{"formula": "Pd2AgZn", "sg": "P4/mmm", "xc": "r2SCAN+D3(BJ)", "average DOS within approximately ±0.4 eV of the Fermi level [states/eV per atom]": 0.228}
{"formula": "Ta13Nb3", "sg": "Amm2", "case": "neutral Ta vacancy (site 5 of 7), 32-atom cell", "xc": "N12", "remark": "doubtful", "average DOS within approximately ±0.4 eV of the Fermi level [states/eV per atom]": 1.242}
{"formula": "Ba3Ga5", "sg": "P6_3/mmc", "case": "neutral barium monovacancy (VBa) (18-fold site), 32-atom simulation cell", "xc": "r2SCAN+SOC", "average DOS within approximately ±0.4 eV of the Fermi level [states/eV per atom]": 0.393}
{"formula": "Ta2CrMn8Al", "sg": "P3m1", "case": "neutral Mn vacancy (next to 3 Al, 6 Mn and 3 Ta), 36-atom cell", "xc": "r2SCAN", "remark": "doubtful", "average DOS within approximately ±0.4 eV of the Fermi level [states/eV per atom]": 0.946, "spin polarization near E_F [%]": -6.92, "cell spin magnetic moment [Bohr magnetons]": 33.75, "largest local spin magnetic moment μ_spin [Bohr magnetons]": 3.262}
{"formula": "Sc6P3As2Sb", "sg": "C2/m", "case": "neutral phosphorus monovacancy (VP) (site 2 of 2), 36-atom simulation cell", "xc": "LDA", "average DOS within approximately ±0.4 eV of the Fermi level [states/eV per atom]": 0.268}
{"formula": "Mo2Se3Te", "sg": "Pm", "case": "neutral molybdenum monovacancy (VMo) (next to 2 Mo, 5 Se and 1 Te), 24-atom simulation cell", "xc": "r2SCAN+D3(BJ)", "average DOS within approximately ±0.4 eV of the Fermi level [states/eV per atom]": 0.218}
{"formula": "Sr2Au3Ga", "sg": "Pmm2", "xc": "HSE12s", "average DOS within approximately ±0.4 eV of the Fermi level [states/eV per atom]": 0.466}
{"formula": "Hf2Pd9Bi", "sg": "P4/mmm", "case": "neutral palladium monovacancy (VPd) (site 4 of 4), 24-atom simulation cell", "xc": "HISS", "average DOS within approximately ±0.4 eV of the Fermi level [states/eV per atom]": 0.291}
{"formula": "Pt3TaTeSe7", "sg": "Pm", "xc": "r2SCAN+D3(BJ)", "average DOS within approximately ±0.4 eV of the Fermi level [states/eV per atom]": 0.354}
{"formula": "Au7GaSn2Sb2", "sg": "I4/mmm", "xc": "SOGGA", "average DOS within approximately ±0.4 eV of the Fermi level [states/eV per atom]": 0.447}
{"formula": "Ti3Pd4Al", "sg": "Pmma", "case": "neutral aluminum monovacancy (VAl), 32-atom simulation cell", "xc": "r2SCAN", "average DOS within approximately ±0.4 eV of the Fermi level [states/eV per atom]": 0.789, "spin polarization near E_F [%]": 22.68, "cell spin magnetic moment [Bohr magnetons]": 8.976, "largest local spin magnetic moment μ_spin [Bohr magnetons]": 0.764}
{"formula": "TaNb3C5", "sg": "Cm", "xc": "PBEsol", "average DOS within approximately ±0.4 eV of the Fermi level [states/eV per atom]": 0.403, "mixing energy relative to Ta4C5 and Nb4C5 in the I4/m structure [meV/atom]": 0.095}
{"formula": "Mg2InBi", "sg": "P4/mmm", "case": "antimony on the bismuth site (SbBi), substituted fraction x = 1/8", "xc": "MS0", "average DOS within approximately ±0.4 eV of the Fermi level [states/eV per atom]": 0.382}
{"formula": "HfTi2VN4", "sg": "P4mm", "case": "molybdenum on the titanium site (Mo_Ti) (site 1 of 2), substituted fraction x = 1/8", "xc": "PBEsol", "average DOS within approximately ±0.4 eV of the Fermi level [states/eV per atom]": 0.547}
{"formula": "Mg4La2RhAg", "sg": "Amm2", "case": "neutral interstitial silver (Ag_i), 32-atom simulation cell", "xc": "HISS", "remark": "doubtful: a label or description may not fit the structure that was computed", "average DOS within approximately ±0.4 eV of the Fermi level [states/eV per atom]": 0.450}
{"formula": "Y3Cu9ZnGa5", "sg": "C2/m", "case": "close pair", "xc": "HSE06", "average DOS within approximately ±0.4 eV of the Fermi level [states/eV per atom]": 0.393}
{"formula": "La2AgCu4Ge3", "sg": "P-4m2", "case": "gallium on the germanium site (GaGe) (4-fold site), substituted fraction x = 1/12", "xc": "r2SCAN", "average DOS within approximately ±0.4 eV of the Fermi level [states/eV per atom]": 0.398}
{"formula": "Nb3MoN4", "sg": "P-6m2", "xc": "AM05", "average DOS within approximately ±0.4 eV of the Fermi level [states/eV per atom]": 0.338}
{"formula": "TiW", "sg": "R3", "case": "neutral oxygen at an interstitial site (O_i), 32-atom simulation cell", "xc": "PBEsol", "remark": "doubtful: the average over energy may be far from the value at the Fermi level itself, and can even change the other way", "average DOS within approximately ±0.4 eV of the Fermi level [states/eV per atom]": 1.021}
{"formula": "IrCoSi", "sg": "P4/nmm", "case": "silver on the iridium site (AgIr), substituted fraction x = 1/8", "xc": "vdW-DF", "average DOS within approximately ±0.4 eV of the Fermi level [states/eV per atom]": 1.030}
{"formula": "La6Rh10Pt2Ga3As9", "sg": "P2", "case": "distant dopant pair", "xc": "r2SCAN", "average DOS within approximately ±0.4 eV of the Fermi level [states/eV per atom]": 0.635}
{"formula": "Pt2AuAg8", "sg": "C2/m", "xc": "v2-sregTM", "average DOS within approximately ±0.4 eV of the Fermi level [states/eV per atom]": 0.327}
{"formula": "Sn3Si3CGe5", "sg": "Cm", "case": "neutral tin on the silicon site (SnSi) (site 1 of 3), 36-atom simulation cell", "xc": "HSE06", "average DOS within approximately ±0.4 eV of the Fermi level [states/eV per atom]": 0.018}
{"formula": "Cs2MoBr6", "sg": "Fm-3m", "xc": "AM05", "average DOS within approximately ±0.4 eV of the Fermi level [states/eV per atom]": 0.431, "spin polarization near E_F [%]": 99.24, "largest local spin magnetic moment μ_spin [Bohr magnetons]": 1.710}
{"formula": "Ag9ZnIn2", "sg": "P4/mmm", "case": "tin on the indium site (SnIn), substituted fraction x = 1/4", "xc": "HSE06", "average DOS within approximately ±0.4 eV of the Fermi level [states/eV per atom]": 0.238}
{"formula": "NiBi", "sg": "Cmcm", "case": "manganese on the nickel site (MnNi), substituted fraction x = 1/12", "xc": "r2SCAN+rVV10", "average DOS within approximately ±0.4 eV of the Fermi level [states/eV per atom]": 0.612, "spin polarization near E_F [%]": -6.19, "cell spin magnetic moment [Bohr magnetons]": 4.478, "largest local spin magnetic moment μ_spin [Bohr magnetons]": 3.947}
{"formula": "RhCu2Al3", "sg": "P4/mmm", "case": "silicon on the aluminum site (SiAl) (next to 6 Al, 4 Cu and 4 Rh), substituted fraction x = 1/12", "xc": "r2SCAN", "average DOS within approximately ±0.4 eV of the Fermi level [states/eV per atom]": 0.319}
{"formula": "Co2FeSi", "sg": "P4/mmm", "xc": "TM", "average DOS within approximately ±0.4 eV of the Fermi level [states/eV per atom]": 0.540, "spin polarization near E_F [%]": -29.78, "largest local spin magnetic moment μ_spin [Bohr magnetons]": 2.739, "experimental value": "Co2FeSi (L2_1 full Heusler, Fm-3m): ordered moment = 2.6 μB (for Fe, 300 K, XMCD at L2)"}
{"formula": "Mg6MnFeO8", "sg": "P4/mmm", "case": "sulfur on the oxygen site (SO) (next to 6 Mg), substituted fraction x = 1/16", "xc": "AM05", "average DOS within approximately ±0.4 eV of the Fermi level [states/eV per atom]": 0.219, "spin polarization near E_F [%]": 92.20, "cell spin magnetic moment [Bohr magnetons]": 2, "largest local spin magnetic moment μ_spin [Bohr magnetons]": 4.300}
{"formula": "Ru2BiPb3", "sg": "C2/m", "xc": "PBEsol", "average DOS within approximately ±0.4 eV of the Fermi level [states/eV per atom]": 0.600, "Voigt–Reuss–Hill shear modulus [GPa]": 32.07, "polycrystalline Young's modulus (Hill) [GPa]": 77.27, "highest Γ-point phonon frequency of the simulation cell [cm⁻¹]": 209.1, "ν_H": 0.204, "v_L (polycrystal) [km s⁻¹]": 2.714}
{"formula": "SrRhGeSi2", "sg": "I4mm", "case": "copper on the silicon site (CuSi), substituted fraction x = 1/10", "xc": "r2SCAN", "average DOS within approximately ±0.4 eV of the Fermi level [states/eV per atom]": 0.385}
{"formula": "IrRu3Pt2Ni2Si8", "sg": "Cm", "xc": "r2SCAN", "average DOS within approximately ±0.4 eV of the Fermi level [states/eV per atom]": 0.384, "mixing energy relative to Ir2PtNiSi4 and Ru2PtNiSi4 in the Amm2 structure [meV/atom]": -6.052}